At the PBEsol level, ScMgAlO4 [R3m] shows a lowest optical phonon at the zone centre (negative if imaginary) of 140.2 cm⁻¹ and a lattice thermal conductivity across the c axis at 300 K of 22.09 W/(m K). In experiments on ScMgAlO4 (R-3m), the thermal conductivity is 4.2 W/(m K) (295 K, laser flash).

At the PBEsol level, SrCaI4 [Cmmm] shows a volume of 44.1 Å³/atom.

According to r²SCAN, Ga$_{3}$BP$_{4}$ [R3m, #160] (+1% uniaxial strain along [0001]) (remark: doubtful) has a static permittivity of 11.1.

According to HSE06, Ba2PbV6O18 [C222] has a calculated band gap of 4.48 eV.

At the PBEsol level, ZrTa$_{3}$Al$_{2}$C$_{2}$ [P3m1, #156] shows a density of states within about 0.2 eV of the Fermi level of 0.341 states/eV per atom, a shear modulus (Hill average) of 123.4 GPa, a Young's modulus (Hill average) of 303.1 GPa, an elastic constant C11 of 339.6 GPa, an elastic constant C12 of 106.4 GPa and an elastic constant C13 of 116.7 GPa.

According to PBEsol, Rb$_{2}$YBiS$_{4}$ [P2/m, #10] (at 4 GPa) has a volume of 25.2 Å³/atom.

At the r²SCAN level, CsCuCdS$_{2}$ [Cmme, #67] shows a hole mass (harmonic mean over directions) of 1.490 m_e.

At the PBEsol level, SrMg$_{5}$P$_{4}$ [P$\bar{3}$m1, #164] shows a volume of 20.9 Å³/atom.

At the PBEsol level, MgSnO$_{2}$ [I4mm, #107] shows a static permittivity of 9.2.

At the HSE06 level, Pb$_{3}$Ga$_{2}$O$_{6}$ [I4/mmm, #139] shows a lowest optical phonon at the zone centre (negative if imaginary) of -97.75 cm⁻¹.

At the PBEsol level, YZrIr2Al [I-4m2] (+2.4% uniaxial strain along [001], other dimensions held) shows a calculated band gap of 0.00 eV.

According to r²SCAN, InGaPSb [R3m] (remark: without LO-TO splitting) has a top optical phonon of 319 cm-1.

At the r²SCAN level, BaSrAg2P2 [P-3m1] (-1.2% biaxial strain in the (0001) plane) shows a lowest optical phonon at the zone centre (negative if imaginary) of 76.75 cm⁻¹.

At the rev-vdW-DF2 level, Lu$_{6}$TeS$_{12}$ [R$\bar{3}$, #148] (remark: doubtful) shows a density of states within about 0.4 eV of the Fermi level of 0.284 states/eV per atom.

According to optB86b-vdW+SOC, W$_{2}$AlSb$_{3}$ [P$\bar{4}$m2, #115] has a density of states within about 0.2 eV of the Fermi level of 0.814 states/eV per atom.

According to PBEsol, L12 TiPd3 [Pm-3m] (-2% biaxial strain in the (001) plane) has a volume of 14.2 Å³/atom. Measurements on unstrained TiPd3 (Pm-3m) find a volume of 13.94 Å³/atom (diffraction).

According to SCAN+rVV10, La$_{2}$YGe [P4/mmm, #123] has a density of states within about 0.2 eV of the Fermi level of 1.089 states/eV per atom and a mean Fermi velocity of 3.612 10⁵ m/s.

According to r²SCAN, gamma-Ge3N4 [Fd-3m] (+1.5% uniaxial strain along [111]) (remark: without LO-TO splitting) has a top optical phonon of 839 cm-1. Experiment gives unstrained Ge3N4 (Fd-3m) a highest zone-centre phonon of 856 cm⁻¹ (powder, Raman spectroscopy).

At the r²SCAN level, BeZn$_{2}$Te$_{3}$ [Cc, #9] shows a highest zone-centre vibration of the computed cell of 440.6 cm⁻¹.

According to LDA, ZrTiGeS$_{6}$ [P3m1, #156] (remark: doubtful: it includes the strain energy of another functional's geometry) has an energy of formation of -1.15 eV/atom.

According to PBEsol, HfAg$_{2}$In [P2/m, #10] (remark: without LO-TO splitting) has a top optical phonon of 178 cm-1.

According to SevenNet-0 (machine-learned potential), WMnFeAl [F$\bar{4}$3m, #216] (-1% biaxial strain in the (001) plane) has an energy relative to the unstrained cell of 1.424 meV/atom and a mean in-plane stress, positive in tension of -1.840 GPa.

At the HSE06 level, ordered Sr$_{0.5}$Ca$_{0.5}$Br [R$\bar{3}$m, #166] shows a density of states within about 0.2 eV of the Fermi level of 0.308 states/eV per atom and a mean Fermi velocity of 4.627 10⁵ m/s.

At the PBEsol level, Na$_{2}$CdSnCl$_{6}$ [R3, #146] shows a hole mass (harmonic mean over directions) of 1.437 m_e, a shear modulus (Hill average) of 9.36 GPa, a Young's modulus (Hill average) of 25.31 GPa, an elastic constant C11 of 40.34 GPa and an elastic constant C12 of 22.81 GPa.